Simulation summary

- ZnPo (F-43m): LDA formation energy 0.04 eV per atom
- La3In4Ge2 (C2/m), +1.5% biaxial strain parallel to (001): HSE06 calculated band gap 0.00 eV
- InGa4Al2As7 (R3m): SevenNet-0 (machine-learned potential) lowest optical phonon at the zone centre (negative if imaginary) 26.62 cm⁻¹
- KCl2 (Fm-3m): vdW-DF-cx density of states within about 0.2 eV of the Fermi level 2.464 states/eV per atom, mean Fermi velocity 1.705 10⁵ m/s, energy relative to the C2/m structure 321.0 meV/atom
- CuV2Se6 (C2/m): r²SCAN+rVV10 calculated band gap 0.00 eV
- scheelite-type SrZnF4, +0.5% biaxial strain parallel to (100): PBEsol calculated smallest direct gap 5.085 eV
- In3GaAl2As6 (Cm), +1.2% biaxial strain parallel to (001): r²SCAN mean electron effective mass 0.06 electron masses
- Fe3Pt2Ni (C2/m): PBEsol+DMFT calculated band gap 0.00 eV
- ZnCdP8 (P-1): r²SCAN (remark: doubtful: the gap is so narrow that the bands may be inverted) mean electron effective mass 0.38 electron masses
- Al3VC2P2 (P-3m1): PBEsol volume 11.8 Å³ per atom
- CuPdAu7 (P-31m): EAM (force field) volume 16.2 Å³ per atom
- Sr2FeCuO4 (C2/m), pressure: 4.5 GPa: r²SCAN+rVV10 largest spin moment on one atom 2.550 μB
- SrMnCl4 (P2/m), parallel (FM) spin order: PBEsol+SOC net magnetic moment 0.83 μB per atom
- SrMg2P2O8 (R-3), constrained to the SrMg2As2O8 lattice: PBEsol calculated smallest direct gap 4.773 eV
- CaTiF6 (Fm-3m): r²SCAN volume 17.6 Å³ per atom [measured: CaTiF6 (R-3m): volume 16.99 Å³/atom (diffraction)]
- MgCoPt2B (P4/mmm): PBEsol+DMFT largest lasting moment of a d shell in the paramagnet 0.383 μB, largest instantaneous moment of a d shell 1.415 μB, mass enhancement of the quasiparticles 1.535
- RuNi7Ge4 (P-3m1): SevenNet-0 (machine-learned potential) lowest optical phonon at the zone centre (negative if imaginary) 37.76 cm⁻¹
- V2MoC2 (Cmc21), constrained to the V2CrC2 lattice: TPSS density of states within about 0.2 eV of the Fermi level 0.537 states/eV per atom
- Mg2LaTaO6 (R-3): r²SCAN volume 12.8 Å³ per atom
- YCuAlGa (Cmc21): HSE06 bulk modulus 86 GPa
- Hf2V3Co (R-3m), pressure: 10 GPa: SCAN density of states within about 0.2 eV of the Fermi level 0.739 states/eV per atom
- C20H14F4O4 (P-1): HSE06+D3(BJ) calculated smallest direct gap 3.569 eV
- IrMn7 (Fm-3m): PBEsol+DMFT calculated band gap 0.00 eV
- C12H14Cl4N4O2Pt (P-1), pressure: 3 GPa: HSE06+D3(BJ) mean electron effective mass 2.83 electron masses